DFT results

Within PBE, O6 Te1 W1 in I4/m, no. 87 is found to have a volume per atom of 13.5 Å^3/atom.

ScB7N8 in Imm2 was studied in PBE+D3(BJ), where its volume per atom equals 9.5 Å^3/atom.

Within PBEsol, C1 Ge1 Sn2 in P-4m2, no. 115 is found to have a volume per atom of 21.8 Å^3/atom.

ordered Ga0.5In0.5N in P4/mmm, no. 123 (at 3 GPa) was studied in LDA, where its volume per atom equals 10.7 Å^3/atom.

Within r2SCAN+rVV10, Cd2 S3 Se1 Zn2 in P3m1, no. 156 (+0.5% biaxial strain in the (0001) plane) is found to have a volume per atom of 23.0 Å^3/atom.

Mo1 S2 Te2 W1 in P-6m2, no. 187 (-1.5% biaxial strain in the (0001) plane) was studied in MACE-MPA-0+D3(BJ) (machine-learned potential), where its volume per atom equals 20.3 Å^3/atom.

LiPbGe in P63/mmc was studied in LDA, where its volume per atom equals 21.7 Å^3/atom.

Within r²SCAN, delta-TiCu (+1.2% uniaxial strain along [100]) is found to have a volume per atom of 13.9 Å^3/atom. Measurements on unstrained TiCu (P4/mmm) find a volume of 14.08 Å³/atom (diffraction).

Within LDA, TaMo5 in P2/m is found to have a volume per atom of 15.3 Å^3/atom.

S3 Sn1 Zn1 in R-3, no. 148 was studied in PET-OMat-S+D3(BJ) (machine-learned potential), where its volume per atom equals 21.0 Å^3/atom.

Within MS2, ordered In0.5Ga0.5P in P-4m2, no. 115 is found to have a volume per atom of 22.7 Å^3/atom.

Within PET-OMat-S (machine-learned potential), Al2 Ga1 Pt1 Ru2 in Cmmm, no. 65 (at 2.5 GPa) is found to have a volume per atom of 13.8 Å^3/atom.

C1 Mo2 N3 Ru2 in P3m1, no. 156 (at 8 GPa) was studied in r²SCAN, where its volume per atom equals 10.1 Å^3/atom.

ScAlO3 in R32 (-2.4% uniaxial strain along [0001]) was studied in PET-OMat-S (machine-learned potential), where its volume per atom equals 10.2 Å^3/atom. Experimentally, unstrained ScAlO3 (Pnma) has a volume of 9.30 Å³/atom (283 K, diffraction).

Within MACE-MPA-0 (machine-learned potential), orthorhombic CaTiO3 is found to have a volume per atom of 11.5 Å^3/atom. Experimentally, it has a volume of 11.18 Å³/atom (diffraction).

Within SevenNet-l3i5 (machine-learned potential), CaCu3Ru4O12 in Im-3 is found to have a volume per atom of 10.5 Å^3/atom. Experiment gives it a volume of 10.25 Å³/atom (diffraction).